Calculated properties

formula; symmetry; case; observed; functional; remark; result
PdCuSn; P4/nmm; -; -; GGA-PBEsol; -; formation enthalpy -0.27 eV atom⁻¹
Cs4AsI; P4/mmm; P2/m order with 67% unlike pairs; -; GGA-PBEsol; -; cell volume per atom 55.0 Å³/atom
TiCo₂CuAlGa; Amm2; -; -; PET-OMat-S (machine-learned potential); -; cell volume per atom 12.8 Å³/atom
SrAlGe; P6̄m2; -; -; rev-vdW-DF2; -; lowest zone-center optical phonon frequency (negative if imaginary) 18.92 cm-1
CdSc₂O₄; Fd3̄m; at 4 GPa; -; HLE17; -; harmonic average of the effective mass of holes over crystal directions 1.143 mₑ
ordered TaReS₃Te₀.₅Se₀.₅; Cm; -; -; GGA-PBEsol; doubtful: it relaxed to a cell whose proportions differ from the given one's by over 8%; cell volume per atom 20.0 Å³/atom
Mo₃Te₄; R3̄; -; volume = 24.94 Å³/atom (293 K, diffraction); HISS; -; cell volume per atom 25.7 Å³/atom
germanium dioxide; Pbca; -; GeO2 (rutile, P42/mnm): band gap = 4.68 eV (10 K, optical absorption); r2SCAN meta-GGA; -; computed minimum direct band gap 2.826 eV
Au₄Si; I4̄2m; -; -; GGA-PBEsol; -; computed band gap E_g 0.00 eV
Ni₃AgSn₂Sb; Cm; at 8 GPa; -; WC; -; average DOS within approximately ±0.2 eV of the Fermi level 0.442 states/eV per atom
RhAgCu₅Al; Pmm2; +3.38% shear strain between [010] and [001]; -; PBEsol+DMFT; -; "largest local d moment surviving at long times in the paramagnet 0.098 μ_B; largest instantaneous d-shell moment m_inst 1.117 μ_B; quasiparticle mass renormalisation 1.087"
ordered RbMg₀.₅Cd₀.₅F₃; Fm3̄m; +2% biaxial strain in the (001) plane, other dimensions held; -; HSE06 hybrid DFT; -; "computed minimum direct band gap 7.053 eV; E_strain 4.678 meV per atom; mean in-plane stress σ_∥ (positive = tensile) 2.796 GPa"
Ni₂AuAl; P4/mmm; -; -; GGA-PBEsol; -; formation enthalpy -0.36 eV atom⁻¹
HfOSe; P4/nmm; -2.25% biaxial strain in the (110) plane; -; r2SCAN meta-GGA; -; "E_strain 14.21 meV per atom; mean in-plane stress σ_∥ (positive = tensile) -7.178 GPa"
NbIrCo₂; Amm2; -; -; GGA-PBEsol; -; cell volume per atom 12.7 Å³/atom
CoPtAgCu; Pmm2; -; -; rMS-RPBEl; -; total magnetic moment per atom 0.56 μB per atom